Calculated properties

compound & space group & case & method & remark & result & experiment \\
\hline
Cd2Zn2S3Se & P3m1 & +1% uniaxial strain along [0001] & PBE+D4 & - & mean atomic volume 23.2 Å³/atom & - \\
CoNiGeSi & Pmc21 & - & DFT-PBE & - & lattice parameter a 3.272 Å; unit-cell parameter b 5.901 Å; lattice constant c 5.287 Å; crystallographic density D$_x$ 7.104 g/cc; nearest-neighbor distance averaged over all atoms 2.309 Å; minimum distance from Ni to its nearest neighbors 2.293 Å & - \\
NiO & - & ultrathin sheet, +2.4% in-plane uniaxial strain perpendicular to the shortest lattice vector & RPBE & - & near-Fermi-level density of states (DOS, window half-width ≈ 0.2 eV) 0.646 states/eV per atom; spin polarization ratio near the Fermi energy -51.39 %; largest on-site spin moment 1.038 μ_B; total energy per atom referenced to zero strain 5.175 meV/atom; in-plane uniaxial stress (+ tensile, − compressive) 1.815 N/m & - \\
AuAsSn$_2$O$_6$ & No. 25 & constrained to the AuSbSn$_2$O$_6$ lattice & DFT-PBE & - & computed min. direct gap 0.303 eV & - \\
YTe & No. 216 & - & revPBE & - & E$_f$ -0.92 eV atom⁻¹ & - \\
ZrSeTe & - & ultrathin sheet & SevenNet-l3i5 (machine-learned potential) & - & average in-plane Young's modulus of the sheet 42.92 N/m & - \\
ordered Rb$_{0.5}$K$_{0.5}$AlH$_4$ & No. 65 & - & DFT (LDA) & doubtful & m$_h$* (harmonic average over directions) 0.748 m₀ & - \\
ThB$_2$C & No. 166 & - & DFT-PBEsol & - & E$_f$ -0.56 eV atom⁻¹ & - \\
ordered CdS$_{0.25}$Se$_{0.75}$ & No. 8 & uniaxially strained by +3% along [010] & DFT-PBEsol & - & computed band gap 0.56 eV & - \\
MgCNi3 & Pm-3m & - & DFT-PBE & - & lattice parameter a 3.820 Å; crystallographic density D$_x$ 6.329 g/cc; nearest-neighbor distance averaged over all atoms 2.068 Å & a = 3.811 Å (295 K, time-of-flight neutron powder diffraction) \\
BaPbHf$_2$O$_6$ & No. 123 & (110)-plane biaxial strain: +2.25%, cell clamped out of plane & DFT-PBEsol & - & average in-plane normal stress (+ tensile, − compressive) 8.390 GPa & - \\
ordered Sc$_{0.25}$Ga$_{0.25}$Al$_{0.5}$N & No. 6 & (010)-plane biaxial strain: +4.5%, cell clamped out of plane & DFT-PBEsol & doubtful & m$_h$* (harmonic average over directions) 1.370 m₀ & - \\
Cd2STe & P3m1 & P3m1 order with 12% unlike pairs & DFT-PBE & doubtful: it includes the strain energy of another functional's geometry & E$_{rel}$ (reference: P3m1 ordering, 25% unlike pairs) -1.003 meV/atom & - \\
MnFe2CoNi8 & Pmm2 & +1.6% biaxial strain in the (010) plane & DFT-r2SCAN & - & near-Fermi-level density of states (DOS, window half-width ≈ 0.4 eV) 0.577 states/eV per atom; spin polarization ratio near the Fermi energy -43.15 %; largest on-site spin moment 3.645 μ_B & - \\
Mn4Se3Te & Pmm2 & -3.6% uniaxial strain along [100], other dimensions held & DFT-PBE & - & largest on-site spin moment 3.866 μ_B; total energy per atom referenced to zero strain 8.966 meV/atom; uniaxial stress (tension positive) -3.610 GPa & - \\
FeNiP & Pm & -2% biaxial strain in the (010) plane & DFT-PBE & - & mean atomic volume 10.8 Å³/atom & - \\